Computed values

With r²SCAN, we obtain for CdTe: CdTe with 2 Cl added and 3 Te removed, in charge state +2, structure 61010a an energy from the start of -0.14 eV.

Calculations on Ir3Ti (AuCu3 prototype, titanium richness 0.35) with PBE (five facets) yield a mean surface energy of 2.63 J/m², a share of the leading facets of 39.9 % and a spread of the work function of 399 meV.

Calculations on scheelite SrWO4 (I41/a) with r2SCAN+rVV10 yield a density of 6.44 g/cm³, an energy above competing phases of -106 meV/atom and a cohesive energy of 6.55 eV/atom. In the lab, it shows a density of 6.354 g/cm³ (scheelite).

With r²SCAN, we obtain for the (0001) surface plane of Rh8Cu3Sn6 (R-3, #148) an adsorption energy of whole CH4 in r2SCAN of -0.15 eV.

Calculations on Si: the Si(001) surface with 1 C, 2 Cl and 1 Si added, structure a1eb27 with PBEsol yield an energy from the start of -0.38 eV.

Calculations on Ca3AlN3 (Pnma) with r²SCAN yield a formation energy of -1.16 eV/atom.

With r²SCAN, we obtain for Pt6Tl4P (P-6m2, #187) a formation energy of -0.21 eV/atom.

Calculations on WSe2: monolayer WSe2 with 2 Nb added, and 1 Se and 2 W removed, structure 0049d6 with PBEsol yield an energy from the start of -0.18 eV.

With r²SCAN, we obtain for Hf2Sn2N (P-3m1) a formation energy of -0.75 eV/atom.

With r²SCAN, we obtain for LaNdThAl6 (P-6m2, #187) a density of 5.14 g/cm³, an energy above competing phases of 25 meV/atom and a states at Fermi level of 0.43 per eV per atom.

Calculations on lead metavanadate (C2/m, #12) with r2SCAN+U yield a formation energy of -2.15 eV/atom. In experiments on PbV2O6 (Pnma), the formation enthalpy is -1842 kJ/mol, or -2.121 eV/atom (room-temperature solution calorimetry).

Calculations on Cu5Ga (C2/m, #12) with r²SCAN yield a volume of 11.9 Å³/atom.